Computed values

According to DFT-PBEsol, Ge4Y5 (C2/m) has an atomic volume of 23 Å³ per atom. When Ge4Y5 (Pnma) is measured, the volume is 24.04 Å³/atom (298 K, diffraction).